Calculated properties

formula; symmetry; case; functional; remark; calculated band gap [eV]; experimental value
SnSi₄; #74; cell parameters taken from GeSi₄; r²SCAN; -; 0.00; -
Ba2CaSe3; P-3m1; -; GGA-PBEsol; -; 1.71; -
Ca₃AuN; #221; -2.4% strain applied along the [001] axis; GGA-PBEsol; -; 0.00; -
wolframite-type InNbO₄; -; at p = 4 GPa; DD-RSH-CAM; -; 6.14; -
In₄NSbPAs; #8; +1.5% strain applied along the [010] axis; GGA-PBEsol; -; 0.00; -
NaSr₂LaSe₄; #10; cell parameters taken from NaSr₂LaS₄; GGA-PBEsol; -; 1.17; -
LuHfSbO₆; #149; cell parameters taken from LaHfSbO₆; HSE; -; 4.51; -
Y3HfAl8; P3m1; on the lattice of Sc3HfAl8; BEEF-vdW; -; 0.00; -
laitakarite (Bi₄Se₂S); -; at p = 1.5 GPa; HISS; -; 0.00; -
CN; #58; -3% biaxial strain parallel to (010); HISS; -; 6.63; -
PtGe; #12; at p = 2 GPa; HSE; -; 0.00; PtGe (B31, Pnma) at ambient pressure: band gap 0 eV (a metal, no gap)
Sc3InGa2N6; P3m1; -; HISS; -; 2.23; -
Ga₂Al₃P₄As; #44; -; HISS; -; 2.49; -
TiAu₃; #221; -; MS1; -; 0.00; -
Mg₄ZnS₅; #119; -; PBE0; -; 4.83; -
Hg5Se4Te; R-3m; -; HISS; -; 0.00; -
Lu₂Hf₂O₇; #12; cell parameters taken from La₂Hf₂O₇; BLYP; -; 3.88; -
AgAuCl4; C2/c; +2% biaxial strain in the (001) plane, other dimensions held; HSE06+D3(BJ); -; 2.06; -
Al₂PAs; #11; -; sX-LDA; -; 0.69; -
Co7Ga; Fm-3m; -; HSE; -; 0.00; -
BaIrRhO6; P312; +1% uniaxial strain along [0001], other dimensions held; HSE; doubtful; 0.49; -
1T-SiTe₂; -; -; HISS+SOC; -; 0.00; -
Al₄SiC₄; #186; -1.5% biaxial strain parallel to (0001); HSE; -; 1.89; unstrained Al4SiC4 (hexagonal wurtzite-type Al4SiC4, P63mc): band gap 2.5 eV (phase modulated spectroscopic ellipsometry)
K₂MnCl₄Br₂; #139; (001) plane strained biaxially by +2.4%, remaining dimensions unchanged; r²SCAN+rVV10; -; 0.83; -